tetragonal K₂HgO₂ (I4/mmm, tetragonal), +1% [110] uniaxial strain, lateral dimensions fixed by PBEsol (remark: without LO-TO splitting) => highest zone-center phonon frequency 615 cm-1
trigonal CdZnSSe (P3m1, trigonal) by PBE (remark: without LO-TO splitting) => highest zone-center phonon frequency 313 cm-1
tetragonal BaFCl (P4/nmm, tetragonal), at the lattice parameters of PbFCl by PET-OMat-S (machine-learned potential) (remark: without LO-TO splitting) => highest zone-center phonon frequency 321 cm-1
cubic LiHgP (F-43m, cubic), (111) plane strained biaxially by +3%, remaining dimensions unchanged by LDA (remark: without LO-TO splitting) => highest zone-center phonon frequency 254 cm-1
tetragonal GaCu₂ (I4/mmm, tetragonal) by PBEsol (remark: without LO-TO splitting) => highest zone-center phonon frequency 199 cm-1
Mo3ReS8 (Pmm2) by GFN1-xTB (tight binding) (remark: doubtful: it relaxed to a cell whose proportions differ from the given one's by over 8%; without LO-TO splitting) => highest zone-center phonon frequency 402 cm-1
CaGa2 (P63/mmc) by PET-OMat-S (machine-learned potential) (remark: without LO-TO splitting) => highest zone-center phonon frequency 224 cm-1
monoclinic Li₆SbAsO₈ (P2, monoclinic) by SevenNet-l3i5 (machine-learned potential) (remark: without LO-TO splitting) => highest zone-center phonon frequency 702 cm-1
cubic IrNiSi (F-43m, cubic) by PBEsol (remark: without LO-TO splitting) => highest zone-center phonon frequency 270 cm-1
marcasite-type RuSb₂, (001) plane strained biaxially by +2%, remaining dimensions unchanged by PET-OMat-S+D3(BJ) (machine-learned potential) (remark: without LO-TO splitting) => highest zone-center phonon frequency 227 cm-1
monoclinic PdNiGeSi (P2₁/m, monoclinic) by PET-OMat-S (machine-learned potential) (remark: without LO-TO splitting) => highest zone-center phonon frequency 341 cm-1
hexagonal HfCo₃P₂ (P6/mmm, hexagonal) by PBE (remark: without LO-TO splitting) => highest zone-center phonon frequency 437 cm-1
tetragonal Co₃Fe₂Ni₅ (P4/mmm, tetragonal) by SevenNet-0 (machine-learned potential) (remark: without LO-TO splitting) => highest zone-center phonon frequency 281 cm-1
La2BiAl3O9 (P-3m1) by MACE-MPA-0 (machine-learned potential) (remark: without LO-TO splitting) => highest zone-center phonon frequency 737 cm-1
GaBP2 (R3m), +1% biaxial strain in the (0001) plane by PET-OMAD-S (machine-learned potential) (remark: without LO-TO splitting) => highest zone-center phonon frequency 708 cm-1
tetragonal Hf₃ZrC₄ (P4/mmm, tetragonal) by PBEsol (remark: without LO-TO splitting) => highest zone-center phonon frequency 623 cm-1
hexagonal ZrMoSi (P-62m, hexagonal) by MACE-MPA-0 (machine-learned potential) (remark: without LO-TO splitting) => highest zone-center phonon frequency 420 cm-1
SbBP2 (P-4m2) by PET-OMat-S (machine-learned potential) (remark: without LO-TO splitting) => highest zone-center phonon frequency 714 cm-1
tetragonal SrAl₂SnO₆ (P4/mmm, tetragonal) by MACE-MPA-0 (machine-learned potential) (remark: without LO-TO splitting) => highest zone-center phonon frequency 710 cm-1
hcp Ru (P6₃/mmc, hexagonal), P = 6 GPa by EAM (force field) (remark: without LO-TO splitting) => highest zone-center phonon frequency 311 cm-1
tetragonal SrCdF₄ (P4/nmm, tetragonal) by PET-MAD-S 1.6 (machine-learned potential) (remark: without LO-TO splitting) => highest zone-center phonon frequency 393 cm-1
SiGe (Pmma), -1% biaxial strain in the (100) plane by LDA (remark: without LO-TO splitting) => highest zone-center phonon frequency 497 cm-1; vs measured: Si0.5Ge0.5 (diamond-type random alloy, Fd-3m): highest zone-centre phonon = 490 cm⁻¹ (film, 300 K, Raman scattering)
trigonal GaAlBN₃ (P3m1, trigonal) by MACE-MPA-0 (machine-learned potential) (remark: without LO-TO splitting) => highest zone-center phonon frequency 1007 cm-1
Hf2GeSiO8 (P3m1) by MACE-MPA-0 (machine-learned potential) (remark: without LO-TO splitting) => highest zone-center phonon frequency 1024 cm-1
1T-TiSe2 (P-3m1), +1.5% biaxial strain in the (0001) plane, other dimensions held by LDA (remark: without LO-TO splitting) => highest zone-center phonon frequency 303 cm-1
tetragonal K₂CdHgCl₆ (P4/mmm, tetragonal) by PBE (remark: without LO-TO splitting) => highest zone-center phonon frequency 269 cm-1
orthorhombic FeTeS (Pmn2₁, orthorhombic), +6.75% shear, axes [001] and [100] by PBE (remark: without LO-TO splitting) => highest zone-center phonon frequency 341 cm-1
hexagonal MoSiC₂ (P6₃mc, hexagonal) by PBE (remark: without LO-TO splitting) => highest zone-center phonon frequency 760 cm-1
monoclinic TaWPt₂Te₈ (P2/m, monoclinic) by PET-MAD-S 1.6 (machine-learned potential) (remark: without LO-TO splitting) => highest zone-center phonon frequency 185 cm-1
LaGeNO2 (I212121) by SevenNet-l3i5 (machine-learned potential) (remark: without LO-TO splitting) => highest zone-center phonon frequency 796 cm-1
wurtzite BAs by PBE (remark: without LO-TO splitting) => highest zone-center phonon frequency 683 cm-1; vs measured: BAs (zinc blende, F-43m): highest zone-centre phonon = 697.7 cm⁻¹ (single crystal, Raman spectroscopy)
monoclinic AlInGa₂O₆ (Cm, monoclinic) by SevenNet-l3i5 (machine-learned potential) (remark: without LO-TO splitting) => highest zone-center phonon frequency 730 cm-1